formula; symmetry; method; result; experiment
monoclinic SrHf(PO4)2; C2/c, monoclinic; r²SCAN; "calculated smallest direct band-gap energy E_g,dir 5.70 eV; calculated band gap with SOC 5.67 eV"; -
C4H6S3; P21/c; HSE06; "calculated smallest direct band-gap energy E_g,dir 3.38 eV; calculated band gap with SOC 3.33 eV"; -
rhombohedral LuBi(BO3)2; R-3, rhombohedral; r²SCAN; "calculated smallest direct band-gap energy E_g,dir 4.53 eV; calculated band gap with SOC 3.47 eV"; -
monoclinic Rb2KTl3Br6; C2/m, monoclinic; HSE06; "calculated smallest direct band-gap energy E_g,dir 4.13 eV; calculated band gap with SOC 3.91 eV; calculated SOC-corrected minimum direct gap 3.91 eV"; -
tetragonal NaLaCr2O8; I-4m2, tetragonal; HSE06; "calculated smallest direct band-gap energy E_g,dir 3.70 eV; calculated band gap with SOC 3.70 eV"; -
rhombohedral CsLuPo2; R-3m, rhombohedral; HSE06; "calculated smallest direct band-gap energy E_g,dir 1.98 eV; calculated band gap with SOC 0.78 eV; calculated SOC-corrected minimum direct gap 1.06 eV"; -
Cs3Cd2Br2Cl5; I4/mmm; r2SCAN+rVV10; calculated smallest direct band-gap energy E_g,dir 3.19 eV; -
trigonal RbAgSO4; P31c, trigonal; HSE06; "calculated smallest direct band-gap energy E_g,dir 4.95 eV; calculated band gap with SOC 4.51 eV"; -
cubic Rb3FeF6; Fm-3m, cubic; HSE06; calculated smallest direct band-gap energy E_g,dir 5.40 eV; -
perovskite BiRhO3; -; GW (G₀W₀@r2SCAN); "calculated smallest direct band-gap energy E_g,dir 1.49 eV; quasiparticle weight at the valence band maximum 0.71; QP renormalization factor Z_CBM 0.71; calculated band gap with SOC 1.19 eV; calculated SOC-corrected minimum direct gap 1.45 eV"; band gap 1.3 eV (powder, diffuse reflectance)
orthorhombic Sb3PoO9; Cmcm, orthorhombic; HSE06; calculated smallest direct band-gap energy E_g,dir 1.92 eV; -
ZnCoGeO4; P4122; HSE06; calculated smallest direct band-gap energy E_g,dir 3.10 eV; -